- Li4Ba3Ti2N6 (space group Pnnm): r2SCANh volume 16.9 Å³/atom
- B₂CoNb₂Rh (space group Pmc2₁): r2SCAN volume 11.6 Å³/atom
- GaNbSb (space group P4/nmm): r2SCAN volume 19.3 Å³/atom
- BiPt3Se5 (space group P31m): r2SCAN volume 22.1 Å³/atom
- Cs2CaPt2 (space group Ibam): PBE volume 39.8 Å³/atom
- cubic sodium chlorate: PBE volume 15.1 Å³/atom [experimental value: volume = 14.12 Å³/atom (diffraction)]
- Na2MgAlF7 (space group Imma): r2SCAN volume 11.6 Å³/atom [experimental value: volume = 11.67 Å³/atom (133 K, diffraction)]
- Ta2Cr3Al15 (space group Fmmm): PBE volume 15.2 Å³/atom
- BaBe₂P₂ (space group I4/mmm): r2SCAN volume 18.1 Å³/atom
- Ca₂FeO₆Ti (space group P2₁/c): PBE volume 10.8 Å³/atom
- EuPd₃ (space group Pm-3m): r2SCAN volume 17.9 Å³/atom
- F₄Li₂Mn (space group P2₁/c): r2SCAN+U volume 11.9 Å³/atom